With HSE12s, we obtain for MoPt2-type VNi2 a V/N of 10.9 Å³/atom. Experiment gives it a volume of 11.57 Å³/atom (diffraction).

With PET-OMat-S (machine-learned potential), we obtain for calcium thioaluminate (I422) a V/N of 22.3 Å³/atom.

Calculations on Sn2Si3C4Ge (R3m) (under an applied pressure of 4.5 GPa) with DFT-LDA yield a V/N of 13.5 Å³/atom.

Calculations on Pb2MgSSe2 (Imm2) with DFT-LDA yield a V/N of 24.0 Å³/atom.

With TM, we obtain for GeS2 (Pnnm) a V/N of 20.7 Å³/atom. In experiments on GeS2 (I-42d), the volume is 22.88 Å³/atom (diffraction).

With MACE-MPA-0 (machine-learned potential), we obtain for Ag2HgGeTe4 (I-4) (ε_biax = -0.75% in the (001) plane) a V/N of 33.6 Å³/atom.

With DFT (PBEsol), we obtain for GeSn9 (R3m) (+3% biaxial strain in the (0001) plane) a V/N of 35.1 Å³/atom.

With HSE06 hybrid DFT, we obtain for Zn2Ni3Si (R-3m) a V/N of 12.1 Å³/atom.

Calculations on InGaAlAs3 (Cm) with DFT (PBEsol) yield a V/N of 24.5 Å³/atom.

With PET-OMat-S (machine-learned potential), we obtain for Nb3W2Mo (P2/m) a V/N of 17.1 Å³/atom.

With PET-MAD-S 1.6 (machine-learned potential), we obtain for PtPd2In (P4/mmm) a V/N of 16.0 Å³/atom.

Calculations on iron monoaluminide (Pm-3m) with DFT-LDA yield a V/N of 11.1 Å³/atom. Experimentally, it has a volume of 12.32 Å³/atom (diffraction).

Calculations on zinc-blende aluminum phosphide (F-43m) (uniaxially strained by -1% along [110]) with r2SCAN meta-GGA yield a V/N of 20.4 Å³/atom.

Calculations on palladium (Fm-3m) (ε_biax = -1.6% in the (110) plane) with r2SCAN meta-GGA yield a V/N of 14.8 Å³/atom. Measurements on unstrained Pd (Fm-3m) find a volume of 14.75 Å³/atom (diffraction).

Calculations on InAlMo2O8 (P-3m1) with r2SCAN meta-GGA yield a V/N of 16.2 Å³/atom.

Calculations on LaGeNO2 (Imma) with MACE-MPA-0 (machine-learned potential) yield a V/N of 12.1 Å³/atom.

With r2SCAN+D3(BJ)-ATM, we obtain for KCl2 (I4/mmm) a V/N of 31.1 Å³/atom.

With GFN1-xTB (tight binding), we obtain for alpha-titanium (P6_3/mmc) (uniaxially strained by +0.5% along [11-20]) a V/N of 18.3 Å³/atom. In the lab, unstrained Ti (P63/mmc) shows a volume of 17.66 Å³/atom (diffraction).

With r2SCAN meta-GGA, we obtain for copper tantalum selenide (P-43m) a V/N of 21.8 Å³/atom.

Calculations on BiSb3Se6 (Pm) with PET-MAD-S 1.6+D3(BJ) (machine-learned potential) yield a V/N of 27.5 Å³/atom.

Calculations on YZrF6 (Fm-3m) with r2SCAN meta-GGA yield a V/N of 19.7 Å³/atom.

Calculations on Rb2AuCl (Cmcm) (uniaxially strained by +1.2% along [010]) with DFT (PBEsol) yield a V/N of 35.7 Å³/atom.

Calculations on vacancy-ordered double perovskite cesium hexabromoplatinate with AM05 yield a V/N of 33.3 Å³/atom.

Calculations on CaScTaPt2 (I-4m2) with HISS yield a V/N of 21.5 Å³/atom.